crystal	symmetry	system	lab value	theory	remark	result
Cd2STe	P3m1	-	-	HSEsol	-	computed E<sub>gap</sub> 0.8 eV
rock-salt LiH	-	[110] axis strained uniaxially by -3%	unstrained LiH (Fm-3m): volume = 8.45 Å³/atom (diffraction)	PBE+D3(BJ)	-	average volume per atom 7 Å³/atom
rhombohedral MgZnO<sub>2</sub>	R3m	(0001) biaxial strain, ε = +1.2%	-	PBEsol+D3(BJ)	-	strain energy per atom 2.385 meV per atom; average in-plane normal stress (+ tensile, − compressive) 3.018 GPa
SiO2	Fd-3m	+2.4% uniaxial strain along [111], other dimensions held	unstrained SiO2 (rutile (stishovite), P42/mnm): highest zone-centre phonon = 967 cm⁻¹ (Raman scattering)	DFT (PBEsol)	without LO-TO splitting	highest Γ-point phonon frequency 1154 cm^-1
tetragonal Pb<sub>3</sub>SnRu<sub>2</sub>O<sub>9</sub>	P4/mmm	(110) in-plane biaxial strain of +1.5%, no out-of-plane cell relaxation	-	DFT (PBEsol)	-	net spin moment 0.3 μB per atom
marcasite FeTe<sub>2</sub>	-	-	formation enthalpy = -17.2 kcal/mol (298 K)	SevenNet-l3i5 (machine-learned potential)	-	formation energy -0.2 eV per atom
cubic GeTe	Fm-3m	-	-	HSE06@PBE	doubtful: the step to a band edge, which was taken from another method's bands, may not hold here	computed direct band gap 0.354 eV
Pd	Fm-3m	-	-	DFT (PBE)	-	density of states N(E) averaged over approximately E<sub>F</sub> ± 0.2 eV 2.268 states/eV per atom; average Fermi velocity 2.761 10⁵ m/s
rhombohedral Sb<sub>2</sub>S<sub>3</sub>	R-3m	(0001) biaxial strain, ε = -0.75%	-	r²SCAN+D4	-	strain energy per atom 1.025 meV per atom; average in-plane normal stress (+ tensile, − compressive) -0.883 GPa
rhombohedral NiO	R-3m	-	bulk modulus = 170.99 GPa (trigonal, single crystal, 296 K, isothermal, Hill average, ultrasonic pulse)	DFT (PBEsol)	-	B<sub>0</sub> 224 GPa
monoclinic Li<sub>2</sub>TaNbO<sub>6</sub>	C2/m	-	-	DFT (PBE)	doubtful	electron effective mass m* 3.92 mₑ
rhombohedral K<sub>2</sub>ClBr	R-3m	-	-	HSE06@PBE	-	computed E<sub>gap</sub> 5.6 eV
rhombohedral AlBNAs	R3m	-	-	PET-MAD-S 1.6 (machine-learned potential)	-	G<sub>H</sub> 107.8 GPa; E<sub>VRH</sub> 258.6 GPa; elastic stiffness c11 319.6 GPa; elastic stiffness c12 56.95 GPa; elastic stiffness c13 48.75 GPa; elastic stiffness c33 345.6 GPa
CdSnS<sub>3</sub>	-	sheet	-	r2SCAN meta-GGA	doubtful	work function Φ 6.9 eV
cubic Fe<sub>4</sub>Co<sub>3</sub>Pd	Im-3m	[001], [110] shear strain component = +1.2%	-	DFT-LDA	-	net spin moment 2.1 μB per atom
Sn5ZnO6	P4mm	-	-	r²SCAN+D3(BJ)	-	formation energy -1.4 eV per atom
monoclinic Li<sub>3</sub>AgB<sub>4</sub>C<sub>4</sub>	P2/m	-	-	DFT (PBE)	-	harmonic mean of the directional hole effective masses 0.344 mₑ
rhombohedral InSb<sub>3</sub>Te<sub>6</sub>	R3m	-	-	PBE+D3	doubtful	density of states N(E) averaged over approximately E<sub>F</sub> ± 0.2 eV 0.083 states/eV per atom
YScIn2O6	P-3m1	-	-	MACE-MPA-0 (machine-learned potential)	without LO-TO splitting	highest Γ-point phonon frequency 599 cm^-1
Ca2CrReO6	Fm-3m	on the lattice of Sr2CrReO6	-	DFT (PBE)	doubtful	average nearest-neighbor distance 2.126 angstrom; average of the 12 shortest interatomic distances from the Ca site 2.777 angstrom
orthorhombic GeSi<sub>2</sub>O<sub>6</sub>	C222	[001] axis strained uniaxially by -0.5%	-	rigid-ion Morse (force field)	-	strain energy per atom 0.102 meV per atom; uniaxial normal stress (compression negative) -0.432 GPa
trigonal In<sub>2</sub>O<sub>3</sub>	P3<sub>1</sub>21	(11-20) biaxial strain, ε = +1%	-	RPBE	doubtful	harmonic mean of the directional hole effective masses 2.048 mₑ
Ruddlesden-Popper Sr<sub>2</sub>TiO<sub>4</sub>	-	(110) biaxial strain, ε = +2%	-	DFT (PBE)	-	ε<sub>zz</sub> (z normal to the (110) plane) -1.232 %
naquite (FeSi)	-	(111) in-plane biaxial strain of +2%, no out-of-plane cell relaxation	unstrained FeSi (P213): band gap = 0.04 eV (approximate value, correlation-induced gap)	GW (G₀W₀@PBE)	doubtful: the step to a band edge, which was taken from another method's bands, may not hold here	computed E<sub>gap</sub> 0.3 eV